Calculated properties

perovskite KNiF3 [Pm-3m] / RPBE (remark: doubtful) / lowest optical phonon at the zone centre (negative if imaginary) 135.8 cm⁻¹
CdCl2-type nickelous chloride / LDA / volume 18 Å³ per atom; vs experimental value: volume 20.31 Å³/atom (diffraction)